Computed values

When Y2SnMoO8 (I-4) is calculated with GGA-PBEsol, the V/N is 12 Å³ per atom.
We ran r2SCAN meta-GGA on MgScZr intermetallic (I4mm, No. 107) (remark: without LO-TO splitting) and found that its highest phonon wavenumber at q = 0 (without LO–TO splitting) is 240 cm^-1.
When ZrTi3Si4 (Cm) (-1% uniaxial strain along [100]) is calculated with MACE-MPA-0 (machine-learned potential), the strain energy E$_s$ is 0.688 meV/atom and the applied uniaxial stress (σ > 0 for tension) is -1.391 GPa.
When NbPt intermetallic (P4/nmm, No. 129) is calculated with rSCAN, the formation enthalpy is -0.5 eV/atom.
We ran GGA-PBEsol on ZrSi (zirconium monosilicide) (F$\bar{4}$3m, No. 216) and found that its V/N is 27 Å³ per atom. In experiments on ZrSi (Cmcm), the volume is 17.49 Å³/atom (diffraction).
When magnesium zinc oxide (MgZnO$_2$) (R3m, No. 160) (ε$_{biax}$ = -2% in the (0001) plane) is calculated with HSE06@PBE, the calculated smallest valence-to-conduction band gap at the same k-point is 3.502 eV. Measurements on MgZnO2 (alloy, P63mc) find a band gap of 4.5 eV (film).
When Sc2TiZn (P4/mmm) is calculated with mBEEF, the V/N is 20 Å³ per atom.
We ran HSE06 hybrid DFT on GaPSSe3 (P1) and found that its transverse acoustic velocity v$_T$ in polycrystalline form is 1.956 km/s and its Debye temperature (elastic) is 216.7 K.
When rubidium gold bromide (Rb$_2$AuBr) (R$\bar{3}$m, No. 166) is calculated with HSE06 hybrid DFT, the V/N is 44 Å³ per atom.
When Cu$_2$Ga$_2$Se$_3$S (C2, No. 5) (at a pressure of 1 GPa) is calculated with evGW0@r²SCAN, the calculated VBM–CBM gap is 1.2 eV. As measured, CuGaS0.5Se1.5 (alloy, I-42d) at ambient pressure has an optical gap of 1.67 eV (absorption).
When Pb2SnGeAs4 (I-4) is calculated with HSE06 hybrid DFT (remark: doubtful: the gap is so narrow that the bands may be inverted), the effective mass of electrons is 0.26 m0.
When Sc$_2$VPO$_8$ (I$\bar{4}$m2, No. 119) is calculated with r2SCAN meta-GGA, the average κ$_L$ at 300 K is 7.048 W/(m·K), the phonon thermal conductivity perpendicular to the c-axis at 300 K is 6.625 W/(m·K), the κ$_{ph}$ ∥ c at 300 K is 7.893 W/(m·K) and the Tr(κ$_L$)/3 at 300 K with zero isotopic mass variance is 7.055 W/(m·K).
When InAl$_4$AsSb$_4$ (R3m, No. 160) (uniaxially strained by +1.5% along [11$\bar{2}$0], zero transverse strain) is calculated with r2SCAN meta-GGA, the strain energy E$_s$ is 2.023 meV/atom and the applied uniaxial stress (σ > 0 for tension) is 1.460 GPa.
When lanthanum cobalt silicide (LaCo$_2$Si$_2$) (Fmmm, No. 69) is calculated with SevenNet-0 (machine-learned potential), the maximum zone-centre vibrational frequency of the computational cell is 357.2 cm^-1.
We ran r2SCAN meta-GGA on MgNb$_2$Ni$_3$ intermetallic (P4/mmm, No. 123) (ε$_{biax}$ = -0.8% in the (001) plane) and found that its cell parameter a is 2.743 Å, its lattice parameter c is 10.99 Å, its mass density is 7.752 g/cm³, its mean nearest-neighbor separation is 2.658 Å, its minimum first-shell distance around Ni is 2.637 Å and its distance from nickel to the furthest atom in its first coordination sphere is 2.743 Å.
We ran r²SCAN+rVV10 on Pb$_2$SeTe (P4/nmm, No. 129) ((001)-plane biaxial strain: +2.4%, cell clamped out of plane) (remark: doubtful) and found that its strain energy E$_s$ is 14.37 meV/atom.
We ran r2SCAN meta-GGA on silver gold selenide (Ag$_3$AuSe$_2$) (R32, No. 155) (ε_[11$\bar{2}$0] = +2%, uniaxial) and found that its strain energy E$_s$ is 0.644 meV/atom and its applied uniaxial stress (σ > 0 for tension) is 0.483 GPa.
We ran GGA-PBEsol on magnesium indium lead chloride (MgIn$_2$PbCl$_6$) (R3, No. 146) (remark: doubtful) and found that its effective mass of electrons is 0.64 m0.
We ran MACE-MPA-0 (machine-learned potential) on Ru$_2$Rh$_3$Al$_5$ intermetallic (P4/mmm, No. 123) and found that its G$_{Hill}$ is 127.2 GPa, its aggregate Young's modulus Y (VRH) is 315.4 GPa, its stiffness matrix element C11 is 378.2 GPa, its stiffness matrix element C12 is 117.4 GPa, its stiffness matrix element C13 is 109.0 GPa and its stiffness matrix element C33 is 391.6 GPa.
When ZrAg$_2$ intermetallic (I4/mmm, No. 139) (lattice fixed to that of YAg$_2$) is calculated with GGA-PBEsol, the ρλ perpendicular to the c-axis is 27.51 10⁻¹⁶ Ω m².
We ran PBEsol+DMFT on TaWMo$_4$ intermetallic (Cmmm, No. 65) and found that its long-time d-shell moment in the paramagnet (maximum over sites) is 0.061 Bohr magnetons, its largest instantaneous d-shell magnetic moment is 1.736 Bohr magnetons and its quasiparticle mass renormalization is 1.062.
When CoPt$_8$ intermetallic (I4/mmm, No. 139) is calculated with PET-OMat-S (machine-learned potential), the G$_{Hill}$ is 65.63 GPa, the aggregate Young's modulus Y (VRH) is 179.5 GPa, the stiffness matrix element C11 is 325.2 GPa, the stiffness matrix element C12 is 154.7 GPa, the stiffness matrix element C13 is 197.7 GPa and the stiffness matrix element C33 is 280.2 GPa.
We ran DFT-LDA on ZnAg intermetallic (P4/nmm, No. 129) and found that its V/N is 15 Å³ per atom. When ZnAg (Pm-3m) is measured, the volume is 15.72 Å³/atom (diffraction).
We ran WC on Mg$_2$PH (R$\bar{3}$m, No. 166) and found that its calculated VBM–CBM gap is 1.9 eV.
When CaGa2SiN4 (I-42m) is calculated with HSE06 hybrid DFT, the calculated smallest valence-to-conduction band gap at the same k-point is 3.449 eV.
We ran HSE06 hybrid DFT on Sc$_4$P$_3$N (Pm$\bar{3}$m, No. 221) and found that its formation enthalpy is -1.5 eV/atom.
When InGaAl2P4 (Amm2) is calculated with GGA-PBEsol (remark: without LO-TO splitting), the highest phonon wavenumber at q = 0 (without LO–TO splitting) is 434 cm^-1.
We ran r2SCAN meta-GGA on V$_2$CAl (R$\bar{3}$m, No. 166) and found that its bulk resistivity at room temperature is 46 μΩ·cm. When V2CAl (P63/mmc) is measured, the resistivity is 25 μΩ cm (300 K).
We ran HSE06 hybrid DFT on Li$_2$ScTlS$_2$Se$_2$ (P1, No. 1) (ε_[010] = -1.5%, uniaxial) and found that its cell parameter a is 5.910 Å, its b lattice parameter is 5.793 Å, its lattice parameter c is 7.137 Å, its mass density is 4.043 g/cm³, its mean nearest-neighbor separation is 2.489 Å and its minimum first-shell distance around Tl is 2.554 Å.
When YZrIr2Al (I-4m2) (+2.4% uniaxial strain along [001], other dimensions held) is calculated with GGA-PBEsol (remark: without LO-TO splitting), the highest phonon wavenumber at q = 0 (without LO–TO splitting) is 335 cm^-1.
When scandium gallium aluminum nitride (ScGaAl$_3$N$_5$) (Imm2, No. 44) is calculated with r2SCAN meta-GGA, the formation enthalpy is -1.4 eV/atom.
We ran r2SCAN meta-GGA on Mg$_2$ZnCd$_3$Se$_4$Te$_2$ (Cm, No. 8) and found that its V/N is 29 Å³ per atom.